TaCoAl2 in P4/mmm, No. 123; PET-OMat-S (machine-learned potential); mean atomic volume 14.5 A^3/atom
TaNb5Mo6Al4 in C2, No. 5, ε_biax = +1.2% in the (001) plane; PBE; mean atomic volume 16.7 A^3/atom
polydymite (trinickel tetrasulfide); MACE-MPA-0 (machine-learned potential); mean atomic volume 15.2 A^3/atom [expt.: volume 16.05 Å³/atom (diffraction)]
Hf4CN3 in Pm-3m, No. 221; TPSS; mean atomic volume 11.8 A^3/atom
Ti2S3Se in P3m1, No. 156, ε_biax = -0.8% in the (0001) plane; PBE+D3(BJ); mean atomic volume 19.0 A^3/atom
Sn3SiGe4 in P3m1, No. 156, ε_biax = -3.6% in the (11-20) plane; GFN1-xTB (tight binding); mean atomic volume 26.2 A^3/atom
Pb3SnTi2O9 in P-3m1; vdW-DF-cx; mean atomic volume 12.8 A^3/atom
Cu4In3AlO8 in P2/m, No. 10, under 4 GPa; r2SCAN; mean atomic volume 12.4 A^3/atom